Simulation summary

compound & symmetry & system & theory & remark & result & observed \\
\hline
TiHfCN & I$\bar{4}$m2, #119 & - & LDA & - & average DOS within approximately ±0.2 eV of the Fermi level 0.304 states/eV per atom & - \\
corundum-type Ga$_2$O$_3$ & - & +1.2% uniaxial strain along [0001] & GGA-PBE & - & average transverse strain -0.258 % & - \\
beta-tin Si & - & - & r²SCAN & - & volume 15.2 Å3/atom & Si (Fd-3m): volume = 20.02 Å³/atom (diffraction) \\
P$_4$SeS$_5$ & Cm, #8 & at 2 GPa & PET-MAD-S 1.6+D3(BJ) (machine-learned potential) & - & volume 19.1 Å3/atom & - \\
InScGaAlO$_6$ & R3, #146 & +1.5% uniaxial strain along [0001] & GGA-PBEsol & - & computed direct band gap 3.001 eV & - \\
MgCuO2 & P-6m2 & +1% biaxial strain in the (0001) plane & PET-OMat-S (machine-learned potential) & - & E$_{strained}$ − E$_{unstrained}$ 1.441 meV atom⁻¹; mean in-plane normal stress in the tension-positive convention 1.952 GPa & - \\
Tl2MnCoCl6 & P-3m1 & - & PET-OMat-S (machine-learned potential) & without LO-TO splitting & highest phonon wavenumber at q = 0 (without LO–TO splitting) 260 cm⁻¹ & - \\
HfZr$_2$TiO$_8$ & P$\bar{4}$2m, #111 & -0.75% biaxial strain in the (001) plane & GGA-PBE & doubtful & effective mass of electrons 2.30 m0 & - \\
ZrHfTi$_2$O$_8$ & P$\bar{1}$, #2 & - & HSEsol & - & computed direct band gap 3.598 eV & - \\
InAlTe3 & P63/mmc & - & GGA-PBEsol & doubtful: it includes the strain energy of another functional's geometry & formation energy per atom -0.15 eV per atom & - \\
NaMgNdHg & F$\bar{4}$3m, #216 & - & GGA-PBE & not the ground state & magnetization M 1.03 Bohr magnetons per atom & - \\
Ni$_2$Cu$_3$ & C2/m, #12 & -4.5% biaxial strain in the (001) plane & r²SCAN & - & E$_{strained}$ − E$_{unstrained}$ 41.73 meV atom⁻¹; mean in-plane normal stress in the tension-positive convention -13.88 GPa & - \\
ZnSe & - & -3% biaxial strain in the (001) plane & Stillinger-Weber (force field) & - & E$_{strained}$ − E$_{unstrained}$ 12.27 meV atom⁻¹; mean in-plane normal stress in the tension-positive convention -3.081 GPa & - \\
MnFe$_2$NiB$_2$ & Fmm2, #42 & - & GGA-PBEsol & - & formation energy per atom -0.35 eV per atom & - \\
Sn2WSiO8 & R3m & at 1 GPa & GLLB-SC & - & computed E$_g$ 3.48 eV & - \\
Al$_8$P$_2$As$_3$Sb$_3$ & P3m1, #156 & +2.4% uniaxial strain along [0001] & PBEsol+D3(BJ) & - & computed direct band gap 0.240 eV & - \\
CsKS & F-43m & - & r2SCAN+D4 & - & K$_0$ 17 GPa & - \\
CoAgCu & Imm2 & - & GGA-PBEsol & - & longest Cu–X distance (X = first-shell neighbor) 2.923 Å & - \\
CuZnS$_2$ & C2/m, #12 & - & PET-OMat-S (machine-learned potential) & - & formation energy per atom -0.29 eV per atom & - \\
NaLiMn$_2$S$_4$ & Pm, #6 & -4.5% biaxial strain in the (001) plane & GGA-PBE & - & longest Li–X distance (X = first-shell neighbor) 2.429 Å; out-of-plane strain ε$_⊥$ for the (001) orientation -0.291 % & - \\
SbI3Cl8 & P-1 & - & PBE+D3(BJ) & - & a-axis length 7.103 Å; lattice parameter b 7.124 Å; c 7.699 Å; ρ 3.410 g/cm^3; ⟨d$_{NN}$⟩ 2.448 Å; min. I–1NN distance 2.386 Å & a = 7.09 Å (single crystal, single-crystal X-ray diffraction, on the paper's own axes) \\
rutile TiO2 & P42/mnm & - & mBJ & - & computed E$_g$ 2.66 eV & band gap = 3.0 eV (rutile, direct) \\
LiBiO$_3$ & R$\bar{3}$c, #167 & - & PBE+D3(BJ) & without LO-TO splitting & highest phonon wavenumber at q = 0 (without LO–TO splitting) 594 cm⁻¹ & - \\
Al2AsP & R3m & - & mBJ & - & hole effective mass (harmonic mean over directions) 0.345 m0 & - \\
GaTaC$_2$ & R3m, #160 & - & MACE-MPA-0 (machine-learned potential) & - & K$_0$ 152 GPa & - \\
δ-WN & - & -0.75% biaxial strain in the (0001) plane & PET-OMAD-S (machine-learned potential) & - & volume 10.0 Å3/atom & unstrained WN (P-6m2): volume = 10.23 Å³/atom (diffraction) \\
PtSTe & P$\bar{6}$m2, #187 & - & PBE+D3(BJ) & - & ρ 9.525 g/cm^3; ⟨d$_{NN}$⟩ 2.595 Å; a-axis length 3.593 Å; c 11.06 Å; average of the 6 shortest interatomic distances from the Pt site 2.595 Å & - \\
Nb6GaAl & Pm-3 & - & GGA-PBEsol & - & average DOS within approximately ±0.2 eV of the Fermi level 1.381 states/eV per atom & - \\
Na$_2$HPO$_4$ & P2$_1$, #4 & +1% uniaxial strain along [010], other dimensions held & HSE06@PBE & - & computed direct band gap 6.833 eV & - \\
NaAgZnO$_2$ & I4mm, #107 & at 7.5 GPa & RPBE & - & computed E$_g$ 0.00 eV & - \\
β-MoGe2 & I4/mmm & -0.5% biaxial strain in the (001) plane & CHGNet 0.3.0 (machine-learned potential) & - & lowest optical phonon frequency at Γ (imaginary shown as negative) -49.61 cm⁻¹ & - \\
SnSi$_3$C$_4$ & Amm2, #38 & - & GFN1-xTB (tight binding) & - & computed E$_g$ 1.59 eV & - \\